Simulation summary

Compound  Symmetry  System  Method  Remark  Result  expt.
In2HfN2  #166  -  r2SCAN+D3(BJ)  -  theoretical band-gap energy 0.19 eV  -
CdGaSbTe  R3m  +0.75% biaxial strain in the (0001) plane  LDA  -  strain energy 1.006 meV per atom; average in-plane stress (tensile positive) 0.705 GPa  -
Si4Sn3Ge  P1  -  PBEsol  -  highest zone-center phonon frequency of the computed cell 475.0 1/cm; mixing energy relative to SiGe and SiSn in the C2/c structure 13.30 meV per atom  -
Lu3GaN  #221  -  PBEsol  -  formation energy per atom -1.06 eV per atom  -
Ni2In-type MnPtGa  -  -  PBEsol  -  magnetic moment 1.15 Bohr magnetons per atom  saturation moment per atom = 0.8767 μB (Ni2In type, powder, 4 K, VSM magnetometry)
Sb2SiO5  #36  -  PBEsol  -  orientationally averaged effective hole mass (harmonic average) 1.862 mₑ; shear modulus (VRH average) 40.75 GPa; Young's modulus (Voigt–Reuss–Hill average) 104.1 GPa; polycrystalline Poisson's ratio ν (Hill average) 0.277; polycrystalline longitudinal elastic wave velocity v_l 4.931 km/s  -
IrCuZnGa  #119  -  r2SCAN  -  cell length a 3.816 Å; unit-cell parameter c 7.298 Å; calculated density 12.21 g/cm^3; average nearest-neighbor distance 2.640 Å  -
gallium antimonate  #14  -  HSE06  -  mean atomic volume 10.8 Å³ per atom  -
Pt3Ge  I4/mcm  -  WC  -  DOS near E_F (about ±0.4 eV) 0.395 states/eV per atom  -
ordered YTe0.5S0.5  #160  -  LDA  doubtful: it includes the strain energy of another functional's geometry  formation energy per atom -1.91 eV per atom  -
Te2SeSO8  Cm  -  HSE06  -  theoretical band-gap energy 4.18 eV  -
scandium monogermanide  #63  -  r2SCAN+SOC  -  mean atomic volume 19.1 Å³ per atom  -
Hg5S2Se2Te  #160  -  r2SCAN  -  mean atomic volume 29.2 Å³ per atom  -
HfCoNiSi3  #160  under biaxial strain of -1% in the (0001) plane  PBEsol  -  mean atomic volume 14.2 Å³ per atom  -
Sr2AgSn3  #8  -  HSE06  -  formation energy per atom -0.50 eV per atom  -
La2AuNi2  #71  -  PBEsol  without LO-TO splitting  highest Γ-point phonon frequency 160 1/cm  -
Sr2CuZn  Amm2  -  vdW-DF2  -  formation energy per atom -0.35 eV per atom  -
ScMnNi4  #216  -  PBEsol  -  mean atomic volume 12.4 Å³ per atom  -
HfTaVSi6  #3  -  r2SCAN+D3(BJ)  -  DOS near E_F (about ±0.2 eV) 0.245 states/eV per atom  -
AsNO  P32  on the lattice of PNO  HSE06+BSE  -  ground-state direct-exciton binding energy 0.443 eV; lowest bright exciton energy 4.238 eV; index of refraction at 589 nm (excitons included) 2.159  -
RbAlS2  #40  -  WC  -  mean atomic volume 31.3 Å³ per atom  -
Hf2TiSeS5  P1  -  HSE06+D3(BJ)  -  mixing energy relative to Hf2TiSe6 and Hf2TiS6 in the R-3 structure 1.354 meV per atom  -
W4Pt  #166  using the V4Pt cell parameters  rev-vdW-DF2  -  theoretical band-gap energy 0.00 eV  -
Tl2HfZrS4Cl2  #6  -  r2SCAN  doubtful  average electron effective mass 0.94 mₑ  -